Simulation summary

Compound, Space group, System, Method, Remark, Result, lab value
SiC, P-6m2, -, GFN1-xTB (tight binding), -, electronic density of states near the Fermi level (within about 0.2 eV) 0.402 states/eV per atom; avg. Fermi velocity vF 5.713 10⁵ m/s; energy relative to zinc blende 1372 meV per atom, -
Hf₂Ge, I4/mcm, +2.4% biaxial strain parallel to (001), BLYP, "doubtful: the k-mesh, or the interpolation on it, may be too coarse", electronic density of states near the Fermi level (within about 0.2 eV) 0.379 states/eV per atom, -
Zr2Ag, I4/mmm, -, r2SCAN, -, "electronic density of states near the Fermi level (within about 0.2 eV) 0.529 states/eV per atom; avg. Fermi velocity vF 4.374 10⁵ m/s; Drude ħω_p (rms average over x, y and z) 3.840 eV; basal-plane Drude plasma energy ħω_p 3.720 eV; c-axis unscreened plasma energy 4.070 eV; (ρλ)_avg over directions 17.13 10⁻¹⁶ Ω m²", -
TiTaNbC₃, I4mm, -, RPBE, -, electronic density of states near the Fermi level (within about 0.2 eV) 0.325 states/eV per atom, -
purple plague (AuAl2), Fm-3m, -, WC, -, electronic density of states near the Fermi level (within about 0.2 eV) 0.303 states/eV per atom; avg. Fermi velocity vF 10.94 10⁵ m/s, -
A15 V₃Ir, -, -, LAK, -, electronic density of states near the Fermi level (within about 0.2 eV) 0.439 states/eV per atom, -
Mo₂Al₃, I4/mmm, -, PBE, -, electronic density of states near the Fermi level (within about 0.2 eV) 0.561 states/eV per atom, -
Hf₂TaWN₂, P4mm, -, r2SCAN, -, electronic density of states near the Fermi level (within about 0.2 eV) 0.802 states/eV per atom, -
cubic Laves phase LaRu₂, -, -, PBEsol, -, electronic density of states near the Fermi level (within about 0.2 eV) 1.362 states/eV per atom; elastic constant C11 157.4 GPa; elastic constant C12 164.3 GPa; elastic constant C44 11.58 GPa, -
B2 MgAg, Pm3̄m, -, r2SCAN, -, "electronic density of states near the Fermi level (within about 0.2 eV) 0.269 states/eV per atom; avg. Fermi velocity vF 13.25 10⁵ m/s; Drude ħω_p (rms average over x, y and z) 8.647 eV; (ρλ)_avg over directions 9.183 10⁻¹⁶ Ω m²", -
α-Hf, -, -, PBEsol, -, electronic density of states near the Fermi level (within about 0.2 eV) 0.790 states/eV per atom; avg. Fermi velocity vF 3.953 10⁵ m/s; G_Hill 56.65 GPa; VRH Young's modulus 146.0 GPa; elastic constant C11 190.5 GPa; elastic constant C12 75.25 GPa, "shear modulus = 55.8 GPa (hcp), Young's modulus = 137 GPa (alpha, hcp, 293 K), C11 = 188.1 GPa (hexagonal, single crystal, 298 K), C12 = 77.2 GPa (hcp, single crystal, 298 K, contains 4.1 mass% Zr)"
B2 CoAl, -, -, PBEsol, -, electronic density of states near the Fermi level (within about 0.2 eV) 0.488 states/eV per atom; avg. Fermi velocity vF 3.032 10⁵ m/s; G_Hill 120.0 GPa; VRH Young's modulus 298.9 GPa; elastic constant C11 305.1 GPa; elastic constant C12 141.4 GPa, Young's modulus = 294 GPa (B2)
Hf₂TiC₃, P3̄m1, -, vdW-DF-cx, -, electronic density of states near the Fermi level (within about 0.2 eV) 0.146 states/eV per atom, -
YB6, Pm-3m, "+4.5% biaxial strain in the (001) plane, other dimensions held", PBEsol, -, electronic density of states near the Fermi level (within about 0.2 eV) 0.134 states/eV per atom; total energy per atom referenced to zero strain 55.02 meV per atom; mean in-plane normal stress in the tension-positive convention 18.38 GPa, -
Hf₂AlNbN₄, I4̄m2, -, PBEsol, -, electronic density of states near the Fermi level (within about 0.2 eV) 0.223 states/eV per atom; G_Hill 171.4 GPa; VRH Young's modulus 427.6 GPa; elastic constant C11 587.0 GPa; elastic constant C12 127.5 GPa; elastic constant C13 121.4 GPa, -
MoVC₂, R3̄m, -, WC, -, electronic density of states near the Fermi level (within about 0.2 eV) 0.569 states/eV per atom; avg. Fermi velocity vF 5.128 10⁵ m/s, -
D022 TaAl₃, -, "biaxially strained by -3.6% in the (110) plane, cell otherwise fixed", PBE, -, electronic density of states near the Fermi level (within about 0.2 eV) 0.135 states/eV per atom, -
AgSn3, I4/mmm, -, r2SCAN, -, electronic density of states near the Fermi level (within about 0.2 eV) 0.453 states/eV per atom; avg. Fermi velocity vF 10.46 10⁵ m/s, -
Nb₃Ga, Pm3̄n, at the lattice parameters of Mo₃Ga, r2SCAN+SOC, -, electronic density of states near the Fermi level (within about 0.2 eV) 1.101 states/eV per atom, -
rock salt ZrN, Fm3̄m, -, r2SCAN, -, "electronic density of states near the Fermi level (within about 0.2 eV) 0.324 states/eV per atom; avg. Fermi velocity vF 10.47 10⁵ m/s; Drude ħω_p (rms average over x, y and z) 8.908 eV; (ρλ)_avg over directions 6.686 10⁻¹⁶ Ω m²", "ZrN (Fm-3m): plasma energy = 8.07 eV (film, 295 K, Drude-Lorentz fit to published optical spectra)"
Cu₃Bi₂, P3̄m1, -, PBEsol, -, electronic density of states near the Fermi level (within about 0.2 eV) 0.369 states/eV per atom; elastic constant C11 81.28 GPa; elastic constant C12 78.38 GPa; elastic constant C13 72.75 GPa; elastic constant C33 98.44 GPa; elastic constant C44 41.66 GPa, -
B1 LaS, -, -, LDA, -, electronic density of states near the Fermi level (within about 0.2 eV) 0.543 states/eV per atom; avg. Fermi velocity vF 7.233 10⁵ m/s; G_Hill 44.76 GPa; VRH Young's modulus 116.2 GPa; elastic constant C11 236.7 GPa; elastic constant C12 25.38 GPa, -
SrAlSi, P6̄m2, -, PBE+D3(BJ), -, electronic density of states near the Fermi level (within about 0.2 eV) 0.410 states/eV per atom; avg. Fermi velocity vF 5.777 10⁵ m/s, -
WC-type MoP, -, uniaxial [0001] strain of +0.8%, r2SCAN, -, electronic density of states near the Fermi level (within about 0.2 eV) 0.366 states/eV per atom; avg. Fermi velocity vF 6.477 10⁵ m/s; total energy per atom referenced to zero strain 1.239 meV per atom; longitudinal stress in uniaxial tension (+) or compression (−) 3.402 GPa, -
SrRh₂P₂, I4/mmm, -, vdW-DF-cx, -, electronic density of states near the Fermi level (within about 0.2 eV) 0.637 states/eV per atom, -
hcp Cd, P6₃/mmc, -, r2SCAN, doubtful, electronic density of states near the Fermi level (within about 0.2 eV) 0.213 states/eV per atom, -
LiPtIn2, Fm-3m, -, LDA, -, electronic density of states near the Fermi level (within about 0.2 eV) 0.246 states/eV per atom; avg. Fermi velocity vF 10.89 10⁵ m/s, -
PtAg, P4/mmm, -, PBEsol, -, electronic density of states near the Fermi level (within about 0.2 eV) 0.676 states/eV per atom; avg. Fermi velocity vF 5.489 10⁵ m/s; G_Hill 49.83 GPa; VRH Young's modulus 137.6 GPa; elastic constant C11 324.4 GPa; elastic constant C12 111.5 GPa, -
TaWMoRh, F4̄3m, -, vdW-DF-cx, -, electronic density of states near the Fermi level (within about 0.2 eV) 1.242 states/eV per atom; avg. Fermi velocity vF 3.105 10⁵ m/s, -
A15 Nb₃Sn, -, -, WC, -, electronic density of states near the Fermi level (within about 0.2 eV) 1.475 states/eV per atom, -
TiAgCuRu, P4mm, -, r2SCAN, -, electronic density of states near the Fermi level (within about 0.2 eV) 0.301 states/eV per atom; avg. Fermi velocity vF 4.041 10⁵ m/s, -
rutile RuO₂, -, at the lattice parameters of RhO₂, r2SCAN, -, "electronic density of states near the Fermi level (within about 0.2 eV) 0.492 states/eV per atom; Drude ħω_p (rms average over x, y and z) 3.524 eV; basal-plane Drude plasma energy ħω_p 3.572 eV; c-axis unscreened plasma energy 3.427 eV; (ρλ)_avg over directions 13.21 10⁻¹⁶ Ω m²; basal-plane resistivity scaling figure of merit (ρ0λ) 12.90 10⁻¹⁶ Ω m²", "unstrained RuO2 (P42/mnm): plasma energy = 5.22 eV (Drude term of Drude-Lorentz fit, bulk), plasma energy = 3.16 eV (in the basal plane, reflectivity)"